Simulation summary

When Mg2TiSiO6 [R-3] (R-3 order with 0% unlike pairs) is calculated with SevenNet-0 (machine-learned potential), the formation energy per atom is -2.83 eV per atom. When trigonal TiWN2 [P-3m1, #164] (on the lattice of WMoN2) is calculated with DFT-PBEsol, the electronic DOS in a window of about ±0.2 eV centered on the Fermi energy is 0.211 states/eV per atom and the ⟨vF⟩ is 4.095 10⁵ m/s. When cubic MoTi3 [Fm-3m, #225] is calculated with DFT-PBEsol (remark: doubtful), the mean atomic volume is 15.8 Å^3/atom. When Sn4S2SeTe [Pmmm] is calculated with DFT (r2SCAN), the formation energy per atom is -0.31 eV per atom. We ran MACE-MPA-0 (machine-learned potential) on La3Sn4 [Cmcm] (-1.5% uniaxial strain along [010]) and found that its mean atomic volume is 30.8 Å^3/atom. We ran CHGNet 0.3.0 (machine-learned potential) on cubic Laves phase Pt2Ca and found that its mean atomic volume is 19.2 Å^3/atom. When MnGeO3 [R3c] is calculated with DFT-PBEsol (remark: doubtful: the gap is so narrow that the bands may be crossed or inverted), the theoretical minimum direct band gap is 0.104 eV. When Y2O3 [P21/m] (+1.5% biaxial strain in the (010) plane, other dimensions held) is calculated with DFT (LDA), the effective mass of electrons is 0.99 m_0. When orthorhombic RuPdSi [Amm2, #38] is calculated with revPBE (remark: doubtful: it includes the strain energy of another functional's geometry), the formation energy per atom is -0.37 eV per atom. When orthorhombic Ti3TaSi4 [Pmmm, #47] is calculated with PET-OMAD-S (machine-learned potential), the lowest zone-center optical phonon frequency (negative if imaginary) is -43.41 1/cm. In the lab, unstrained InN (P63mc) shows a volume of 15.39 Å³/atom (diffraction). We ran GFN1-xTB (tight binding) on B1 indium mononitride (+0.75% biaxial strain in the (001) plane) and found that its mean atomic volume is 14.5 Å^3/atom. When Mn2FeNi [P4/mmm] (+1.5% biaxial strain in the (100) plane) is calculated with DFT-PBE (remark: doubtful), the mean atomic volume is 10.7 Å^3/atom. We ran PW91 on rhombohedral WTa [R-3m, #166] and found that its mean atomic volume is 17.6 Å^3/atom. In the lab, unstrained ZnO (phase not stated) shows a band gap of 3.2 eV (near room temperature). When BCT-zinc monoxide (-2.25% uniaxial strain along [100]) is calculated with vdW-DF2, the theoretical band-gap energy is 1.00 eV. We ran GW (G₀W₀@PBE) on Tl5Cl4I [P4/mmm] and found that its theoretical band-gap energy is 3.44 eV. We ran DFT-PBE on tetragonal InBSb2 [P-4m2, #115] (+1.5% uniaxial strain along [001]) (remark: doubtful) and found that its electronic DOS in a window of about ±0.2 eV centered on the Fermi energy is 0.110 states/eV per atom.